Simulation summary

1. Ba₂ZrTiO₆ in #123, +4.5% uniaxial strain along [001]: hybrid DFT (HSE06) calculated band gap 3.41 eV [expt.: unstrained Ba2ZrTiO6 (alloy, Pm-3m): band gap 3.3 eV (diffuse reflectance)]
2. Co2PdNi2 in R-3m, at 10 GPa: DFT (PBEsol) net magnetization 1.02 μ_B/atom
3. OsSe2 in Pnnm: DFT (r2SCAN) average volume per atom 18.6 Å³ per atom [expt.: OsSe2 (Pa-3): volume 17.52 Å³/atom (diffraction)]
4. CuGaS₂ (copper gallium sulfide) in #156, -4.5% biaxial strain in the (0001) plane: DFT (PBE) (remark: doubtful) DOS within ~0.2 eV of EF 0.094 states/eV per atom, energy difference ΔE with respect to the unstrained lattice 36.28 meV/atom
5. h-magnesium oxide in #194: AM05 average volume per atom 11.4 Å³ per atom [expt.: MgO (Fm-3m): volume 9.33 Å³/atom (diffraction)]
6. Au₂BrI in #38, +2% biaxial strain in the (010) plane: PBE+D3(BJ) distance from I to its farthest first-shell neighbor 2.693 Å, out-of-plane strain ε⊥ for the (010) orientation -0.507 %
7. Fe₃Li₃Se₄ in #8, -3% biaxial strain in the (001) plane: DFT (PBEsol) DOS within ~0.2 eV of EF 0.790 states/eV per atom, spin polarisation near the Fermi level -8.71 %, largest on-site spin moment 2.672 μB, energy difference ΔE with respect to the unstrained lattice 8.052 meV/atom, average of the two in-plane principal stresses (tension taken as positive) -2.486 GPa
8. gamma′-tetrairon nitride, spins alternating (111) planes: rSCAN DOS within ~0.4 eV of EF 0.857 states/eV per atom, largest on-site spin moment 3.125 μB [expt.: Fe4N (E2_1 cubic, Pm-3m): ordered moment 2.01 μB (for Fe, 3c site)]
9. Fe2PtNi in Pmmm, +1.5% biaxial strain in the (010) plane: EAM (force field) energy difference ΔE with respect to the unstrained lattice 0.835 meV/atom, average of the two in-plane principal stresses (tension taken as positive) 0.513 GPa
10. Mo₃Ir in #223, +2.4% biaxial strain in the (001) plane: MACE-MPA-0 (machine-learned potential) energy difference ΔE with respect to the unstrained lattice 19.98 meV/atom, average of the two in-plane principal stresses (tension taken as positive) 8.188 GPa
11. FePdCo₂ in #139: EAM (force field) average volume per atom 12.3 Å³ per atom
12. CeYCo₄Si₄ in #12: rVV10 (remark: doubtful: it includes the strain energy of another functional's geometry) E_form -0.69 eV per atom
13. Cd3Zn3S4Se2 in P3m1, -1% biaxial strain in the (0001) plane: DFT (PBE) lattice parameter along the a axis 4.033 Å, c 20.35 Å, crystal density 4.747 g/cc, mean nearest-neighbor separation 2.446 Å, minimum distance from Zn to its nearest neighbors 2.346 Å, distance from Zn to its farthest first-shell neighbor 2.482 Å
14. BiAsN₂F₂ in #15, +4.5% shear strain between [001] and [010]: optB88-vdW calculated smallest valence-to-conduction band gap at the same k-point 2.137 eV
15. BaCaSb₄O₁₂ in #162, -1.6% biaxial strain in the (0001) plane: MACE-MPA-0+D3(BJ) (machine-learned potential) energy difference ΔE with respect to the unstrained lattice 6.833 meV/atom, average of the two in-plane principal stresses (tension taken as positive) -4.678 GPa
16. ZnAuCu in Imma: DFT (PBE) average volume per atom 16.3 Å³ per atom